DFT results

Formula  Space group  System  experiment  Functional  Remark  Result
Li3Ga  Fm-3m  -  -  DFT-r2SCAN  -  N(E) within ~0.2 eV of E_F 0.373 states/eV per atom
rocksalt PbSe  Fm-3m  (110) in-plane biaxial strain of +1.6%, no out-of-plane cell relaxation  -  DFT-PBEsol  -  energy relative to the unstrained structure 4.967 meV per atom; mean biaxial stress (tension positive) 1.895 GPa
As4HfIr3Rh3  Amm2  under biaxial strain of +2% in the (100) plane  -  MACE-MPA-0 (machine-learned potential)  -  volume per atom 16.1 Å³/atom
Ge2Ni3PtSi2  Pm  -  -  DFT-PBEsol  -  shortest center-to-vertex distance in the Si coordination polyhedron 2.235 Å; longest center-to-vertex distance in the Si coordination polyhedron 2.752 Å
Se4SnZr  -  free-standing 2D crystal  -  PW91  -  work function Φ 5.85 eV
nordenskiöldine (B2CaO6Sn)  -  P = 3 GPa  B2CaO6Sn (nordenskioldine, dolomite type, R-3) at ambient pressure: a = 4.857, c = 16.066 Å, density = 4.2 g/cm³ (measured specific gravity)  DFT-PBEsol  -  cell length a 4.856 Å; length of lattice vector c 15.81 Å; density 4.265 g cm⁻³; average nearest-neighbor distance 1.542 Å
ordered InAs0.25P0.75  P-43m  -  -  RPBE  -  arithmetic mean of the Voigt and Reuss shear moduli 29.24 GPa; E_VRH 74.08 GPa; elastic constant C11 79.54 GPa; elastic constant C12 39.63 GPa; elastic constant C44 37.78 GPa
Bi4Sb2Te9  -  free-standing 2D crystal, isotropic in-plane strain of -1%  -  PBE+D3  doubtful  valence band maximum below the vacuum level 5.07 eV
NiFe  Pm-3m  -  NiFe (alloy, Fm-3m): saturation moment per atom = 1.64 μB (magnetic induction)  DFT-PBE  -  magnetization M 1.77 Bohr magnetons per atom
α-cristobalite O2Si  P41212  +1% [001] uniaxial strain  -  DFT-PBEsol  -  wavenumber of the lowest-lying optical phonon at the Brillouin zone centre (negative if imaginary) 29.92 cm⁻¹
FeNiPdPt  R3m  (10-10) in-plane biaxial strain of +2%, no out-of-plane cell relaxation  -  vdW-DF-cx  -  magnetization M 1.00 Bohr magnetons per atom
HfNbO8Ti2  Pmmm  -  -  DFT-PBE  -  longest center-to-vertex distance in the Hf coordination polyhedron 2.074 Å
MoN  P63/mmc  -  -  DFT-PBE  -  density of states at the Fermi level 0.364 states/eV per atom
RuCuAl4  P4/nmm  +2% biaxial strain in the (001) plane  -  PET-OMat-S (machine-learned potential)  -  energy relative to the unstrained structure 5.105 meV per atom; mean biaxial stress (tension positive) 2.519 GPa
Cd2O8SSe  Amm2  -  -  SevenNet-0 (machine-learned potential)  -  compression modulus 50 GPa
hexagonal GaP  -  P = 1.5 GPa  GaP (F-43m) at ambient pressure: volume = 20.24 Å³/atom (diffraction)  DFT (LDA)  -  volume per atom 19.7 Å³/atom
Au2Na2SeTe  P4mm  -  -  PET-MAD-S 1.6 (machine-learned potential)  without LO-TO splitting  highest-frequency Γ mode without LO–TO splitting 163 cm⁻¹
HfW3Mo2N6  C2/m  -  -  PW91  -  N(E) within ~0.4 eV of E_F 0.378 states/eV per atom
Cu2PdSn  P21/m  -0.5% biaxial strain in the (001) plane  -  PET-OMAD-S (machine-learned potential)  -  volume per atom 14.4 Å³/atom
C4K4PdPt  P-3m1  -  -  WC  doubtful: it includes the strain energy of another functional's geometry  formation enthalpy 0.00 eV/atom
As4LiSn2Tl  I-4  P = 3 GPa  -  DFT-PBE  doubtful: the gap is so narrow that the bands may be inverted  harmonic average of the effective mass of holes over crystal directions 0.064 m_0
C3MoTa2  I4/mmm  -  -  PET-OMat-S (machine-learned potential)  -  arithmetic mean of the Voigt and Reuss shear moduli 183.4 GPa; E_VRH 458.8 GPa; elastic constant C11 575.4 GPa; elastic constant C12 233.2 GPa; elastic constant C13 138.3 GPa; elastic constant C33 590.9 GPa
AgCoZr2  Amm2  -  -  PET-OMat-S (machine-learned potential)  -  wavenumber of the lowest-lying optical phonon at the Brillouin zone centre (negative if imaginary) 93.12 cm⁻¹
Pb3Se4Sn  Cmmm  under biaxial strain of -1.5% in the (001) plane  -  DFT-PBE  -  theoretical energy band gap 0.00 eV